First-principles data

In the lab, Ba2P7Cl (P21/m) shows a volume of 25.27 Å³/atom (diffraction).
Q: What does hybrid DFT (HSE06) give for Ba2P7Cl [P21/m]?
A: The volume per atom is 25.9 Å3/atom.

Q: What does DFT (r2SCAN) give for CuLaSi [P63/mmc]?
A: The bulk modulus K is 87 GPa.

Q: What does DFT (r2SCAN) give for a (001) slab of Al7GaN8 [Cm]?
A: The surface energy per unit area is 2.30 J/m^2.

Q: What does DFT (r2SCAN) give for a (131) slab of NbHf5N6 [C2/m]?
A: The electron work function is 2.19 eV.

Q: What does r2SCAN with independent particles and HSE06's gap give for LuZn3P3 [P63/mmc] (gap: HSE06, wavelength: 589, thickness: 500)?
A: The polarization anisotropy of the absorption onset is 0.17 eV, the absorption coefficient at 589 nm is 0.00 per μm, the photovoltaic efficiency limit for an absorber thickness of 500 nm is 5.6 % and the independent-particle electronic dielectric constant is 10.74.

Task: estimate the G₀W₀@HSE06, with spin-orbit coupling where it matters, at 300 K result for Zn3CdO4 [P3m1] (start: HSE06, carriers: electrons).
Answer: m*_DOS (electrons, G0W0) 0.21 m_0

Q: What does DFT (r2SCAN) give for VPdO4 [I41md]?
A: The mass per unit volume is 5.98 g/cm³, the energy above the convex hull of competing phases is 79 meV/atom and the atomization energy per atom is 4.91 eV atom⁻¹.

Q: What does DFT (r2SCAN) give for Rb2SiAs2 [Ibam]?
A: The κ_L along a at 300 K (BTE, r2SCAN) is 0.82 W/m·K, the κ_lat,b (300 K, BTE, r2SCAN) is 0.67 W/m·K, the lattice thermal conductivity along the c axis at 300 K (BTE, r2SCAN) is 2.47 W/m·K, the κ-weighted median phonon MFP (r2SCAN, BTE, 300 K) is 16.6 nm, the average lattice thermal conductivity κ_L at 300 K without isotope scattering (Boltzmann transport equation, r2SCAN) is 1.33 W/m·K and the fractional four-phonon contribution to the inverse lifetime of heat-carrying phonons at 300 K from Boltzmann transport theory at the r2SCAN level is 9.8 %.